DFT results

Within MS-B86bl, a neutral La-on-Mg antisite in MgLaPt4Al2 (space group R-3m) (32-atom cell) is found to have a density of states N(E) averaged over approximately EF ± 0.4 eV of 0.407 states/eV per atom.
trigonal O1 Pb2 Ti6 (space group P3̄m1, trigonal) was studied in PBEsol+DMFT, where its largest lasting magnetic moment of any d shell in the paramagnetic regime equals 0.305 Bohr magnetons and its largest instantaneous d-shell moment m_inst equals 1.673 Bohr magnetons.
the trigonal Ag1 Al2 Au2 Mg1 (112̄0) surface (space group P3̄m1, trigonal) (9.0 Å film) was studied in HSE12, where its work function Φ equals 4.63 eV.
the orthorhombic Ga2 In1 Sb3 (110) surface (space group Cmc2₁, orthorhombic) (8.6 Å film) was studied in vdW-DF-cx, where its electron affinity χ equals 3.61 eV.
A two-dimensional (2D) nanosheet of hexagonal Nb1 Te2 (space group P6₃/mmc, hexagonal) (1 layer) was studied in OFR2, where its density of states N(E) averaged over approximately EF ± 0.2 eV equals 0.770 states/eV per atom.
Within mBEEF, rhombohedral In3 La1 Mg1 Sr3 (space group R3m, rhombohedral) (remark: doubtful: it includes the strain energy of another functional's geometry) is found to have a formation energy of -0.42 eV/atom.
Within GGA-PBEsol, vanadium incorporated on the silicon sublattice in orthorhombic N2 O1 Si2 (space group Cmc2₁, orthorhombic) (1 in 16) is found to have a substitution energy of 2.11 eV.
Within GGA-PBEsol, the orthorhombic N1 Zn1 Zr3 (110) surface (space group Cmcm, orthorhombic) (12.7 Å film) is found to have a surface formation energy of 2.22 J/m^2.
A two-dimensional (2D) nanosheet of monoclinic Hf4 Pt1 S10 (space group C2/m, monoclinic) (1 layer) was studied in SCAN+rVV10, where its ionization potential equals 6.57 eV.
Within PET-OMat-S (machine-learned potential), AgLi2AsTe4 (space group I-42m) is found to have a formation energy of -0.32 eV/atom.
the trigonal Bi1 Cl6 Co1 Rb1 (112̄0) surface (space group P312, trigonal) (10.0 Å film) was studied in HISS, where its electron affinity χ equals 3.33 eV.
Within r2SCAN meta-GGA, rhombohedral Cs4 S1 Te1 (space group R3̄m, rhombohedral) is found to have a GH of 4.21 GPa, a Hill Young's modulus EH of 11.37 GPa, an elastic modulus C11 of 17.07 GPa, an elastic modulus C12 of 9.97 GPa, an elastic modulus C13 of 10.45 GPa and an elastic modulus C33 of 19.28 GPa.
Within TASK, the tetragonal Be1 Cd1 O2 (110) surface (space group I4̄2d, tetragonal) (4.9 Å film) is found to have a computed direct gap Eg,dir of 3.254 eV.
Within HISS, neutral V_{Sn} in a sheet of F8 Hf1 Sn2 (33-atom cell) (remark: doubtful) is found to have an ionization potential of 8.38 eV.
When bulk Al1 P1 (F-43m) is measured, the smallest direct gap is 3.62 eV (experimental value from Madelung's handbook). the tetragonal Al1 P1 (001) surface (space group P4₂/mnm, tetragonal) (11.7 Å film) was studied in HSE06 hybrid DFT, where its computed direct gap Eg,dir equals 2.615 eV.
The (001) surface of Na2Li2IrO4 (space group C2/m) (18.0 Å film) was studied in r2SCAN meta-GGA, where its work function Φ equals 2.57 eV.
Nb_{Hf} in monoclinic Hf1 Te3 (space group P2₁/m, monoclinic) (1 in 8) was studied in rVV10, where its density of states N(E) averaged over approximately EF ± 0.4 eV equals 0.338 states/eV per atom.
Within SevenNet-l3i5 (machine-learned potential), triclinic Co3 Ir3 Rh3 Ta2 V1 (space group P1̄, triclinic) is found to have a formation energy of -0.44 eV/atom.
Within HSE06 hybrid DFT, Cr substituting for Al in Nb2AlC MAX phase (space group P63/mmc) (1 in 8) is found to have a density of states N(E) averaged over approximately EF ± 0.4 eV of 0.323 states/eV per atom, a spin polarization near the Fermi level of 5.63 %, a cell spin magnetic moment of 3.315 Bohr magnetons and a maximum atom-resolved spin moment of 3.897 Bohr magnetons.
Within r2SCAN+rVV10, the (10-10) surface of SrNiO3 (space group P63mc) (4.6 Å film) is found to have an ionization potential of 4.18 eV.
Within GGA-PBEsol, monoclinic Ag1 Cd2 Ga1 Te4 (space group Pm, monoclinic) is found to have a GH of 13.01 GPa, a Hill Young's modulus EH of 35.46 GPa, a νH of 0.363, a longitudinal sound velocity vl (polycrystalline) of 3.204 km s⁻¹, an aggregate shear-wave velocity VS of 1.485 km s⁻¹ and a θD from elastic constants of 156.7 K.
Within GGA-PBEsol, a (110) film of Sr2PdAg (about 13 Å thick) (remark: doubtful) is found to have a density of states N(E) averaged over approximately EF ± 0.2 eV of 0.529 states/eV per atom.
Ti substituting for Sc (site 1 of 3) in Sc3Zr (space group C2/m) (1 in 24) was studied in r2SCAN meta-GGA, where its substitution energy equals 0.20 eV.
the rhombohedral Au2 Mg4 Ni1 (101̄0) surface (space group R3̄m, rhombohedral) (3.9 Å film) was studied in r2SCAN+rVV10, where its computed band gap equals 0.00 eV.